DFT results

orthorhombic AgIrCaBaN (space group Imma), under biaxial strain of -0.5% in the (001) plane | HISS+SOC | electronic DOS in a window of about ±0.2 eV centered on the Fermi energy: 0.396 states/eV per atom | E(ε) − E(0): 0.810 meV atom⁻¹ | average of the two in-plane principal stresses (tension taken as positive): -1.081 GPa
AgGa3 (space group P4/mmm) | r2SCAN | electronic DOS in a window of about ±0.2 eV centered on the Fermi energy: 0.362 states/eV per atom | average Fermi velocity: 13.35 10⁵ m/s
trigonal VWC (space group P-3m1) | r2SCAN | electronic DOS in a window of about ±0.2 eV centered on the Fermi energy: 0.457 states/eV per atom | free-carrier plasma energy averaged over all directions: 5.228 eV | basal-plane Drude plasma energy ħω_p: 4.999 eV | free-carrier plasma energy in the c direction: 5.658 eV | bulk resistivity × MFP, directional mean: 9.832 10⁻¹⁶ Ω m² | basal-plane ρλ: 10.36 10⁻¹⁶ Ω m²
cubic Zr3MgAs (space group Pm-3m) | r2SCAN | electronic DOS in a window of about ±0.2 eV centered on the Fermi energy: 0.705 states/eV per atom
orthorhombic MoTaSi (space group Ima2) | r2SCAN | electronic DOS in a window of about ±0.2 eV centered on the Fermi energy: 0.717 states/eV per atom | free-carrier plasma energy averaged over all directions: 3.743 eV | bulk resistivity × MFP, directional mean: 12.14 10⁻¹⁶ Ω m²
rhombohedral GaZnNiSr (space group R3m), constrained to the SrAgZnGa lattice | HSE06 | electronic DOS in a window of about ±0.2 eV centered on the Fermi energy: 0.533 states/eV per atom | average Fermi velocity: 5.328 10⁵ m/s
tetragonal Pt2TiYCa (space group I-4m2), constrained to the CaScTiPt2 lattice | PBEsol | electronic DOS in a window of about ±0.2 eV centered on the Fermi energy: 0.766 states/eV per atom | free-carrier plasma energy averaged over all directions: 2.774 eV | basal-plane Drude plasma energy ħω_p: 2.842 eV | free-carrier plasma energy in the c direction: 2.631 eV | bulk resistivity × MFP, directional mean: 17.16 10⁻¹⁶ Ω m² | basal-plane ρλ: 16.65 10⁻¹⁶ Ω m²
rhombohedral Ni3ZnY2 (space group R-3m) | r2SCAN | electronic DOS in a window of about ±0.2 eV centered on the Fermi energy: 0.661 states/eV per atom
cubic Ni5V (space group F-43m), constrained to the ZrNi5 lattice | r²SCAN+rVV10 | electronic DOS in a window of about ±0.2 eV centered on the Fermi energy: 0.896 states/eV per atom
tetragonal ZnNi6W (space group P4/mmm), under biaxial strain of +1% in the (001) plane | PBEsol | electronic DOS in a window of about ±0.2 eV centered on the Fermi energy: 0.286 states/eV per atom | E(ε) − E(0): 2.080 meV atom⁻¹ | average of the two in-plane principal stresses (tension taken as positive): 2.906 GPa
L10 PtCo, ε_[110] = +1.2%, uniaxial | BEEF-vdW | electronic DOS in a window of about ±0.2 eV centered on the Fermi energy: 1.148 states/eV per atom | average Fermi velocity: 3.669 10⁵ m/s | spin polarization ratio near the Fermi energy: -66.75 % | max. atomic spin moment ms: 1.943 μB | E(ε) − E(0): 1.041 meV atom⁻¹ | tension-positive uniaxial stress: 2.055 GPa; vs measured: PtCo (P4/mmm): ordered moment 1.7 μB (for Co, on a powder)
Ta3W5 (space group I-4m2) | r²SCAN+SOC | electronic DOS in a window of about ±0.2 eV centered on the Fermi energy: 0.454 states/eV per atom
tetragonal AuAgIr2Lu4C2 (space group I4/mmm), shear strain of +1.12% between the [100] and [001] directions | HISS | electronic DOS in a window of about ±0.2 eV centered on the Fermi energy: 0.201 states/eV per atom | E(ε) − E(0): 0.380 meV atom⁻¹ | shear component of the stress tensor: 0.600 GPa
D022 VNi3 (space group I4/mmm) | optPBE-vdW | electronic DOS in a window of about ±0.2 eV centered on the Fermi energy: 0.711 states/eV per atom | average Fermi velocity: 2.630 10⁵ m/s
tetragonal Ga2In (space group I4/mmm), constrained to the InSn2 lattice | PBEsol (remark: doubtful: it relaxed to a cell whose proportions differ from the given one's by over 8%) | electronic DOS in a window of about ±0.2 eV centered on the Fermi energy: 0.542 states/eV per atom | average Fermi velocity: 8.753 10⁵ m/s | free-carrier plasma energy averaged over all directions: 8.427 eV | basal-plane Drude plasma energy ħω_p: 8.918 eV | free-carrier plasma energy in the c direction: 7.348 eV | bulk resistivity × MFP, directional mean: 8.552 10⁻¹⁶ Ω m²
tetragonal AlTiRu (space group I4mm) | PBEsol | electronic DOS in a window of about ±0.2 eV centered on the Fermi energy: 1.026 states/eV per atom | average Fermi velocity: 1.894 10⁵ m/s | spin polarization ratio near the Fermi energy: -6.06 % | Hill-averaged shear modulus GH: 78.77 GPa | VRH-averaged elastic modulus E: 205.5 GPa | elastic stiffness c11: 278.0 GPa